DFT results

Compound  Space group  Case  Functional  Remark  Calculated smallest direct gap [eV]  measured
cubic TiCaO3  -  -  GW (G0W0 from PBEsol)  -  3.972  TiCaO3 (orthorhombic perovskite, Pnma): smallest direct gap 3.5 eV (Gamma-Gamma, approximate)
LaTaO4  P-4m2  on the lattice of LuTaO4  HSE06@PBE  -  3.449  -
ilmenite SnMgO3  -  -  GGA-PBE  -  2.786  -
K-Mg-Bi compound KMgBi  P4/nmm, No. 129  -  DFT-LDA  -  0.487  band gap 0.02 eV (single crystal, 5.2 K, scanning tunnelling spectroscopy)
ZnHgSeTe  R3m, No. 160  -  r²SCAN  doubtful: the gap is so narrow that the bands may be crossed or inverted  0.112  -
2H-SiC  -  started as wurtzite  WC  -  3.844  SiC (3C, F-43m): smallest direct gap 6.0 eV (298 K)
Sr2HfSnO6 (strontium hafnium tin oxide)  P4/m, No. 83  -  HSE06@PBE  -  5.737  -
LiYOS  P3m1, No. 156  -  PBE0@PBE  -  4.344  -
Zn4SSe2Te  Cm  -  BLYP  -  0.671  -
cubic BaSnO3  Pm-3m  -  GW (G0W0 from PBE)  -  2.483  smallest direct gap 3.1 eV (cubic perovskite, single crystal, optical transmission)
rosiaite (PbSb2O6)  -  -  DFT-LDA  -  2.412  -
Mo2W2S5Se3  -  ultrathin sheet, +1.2% uniaxial strain in its plane, at right angles to a shortest lattice vector  r²SCAN  -  1.685  -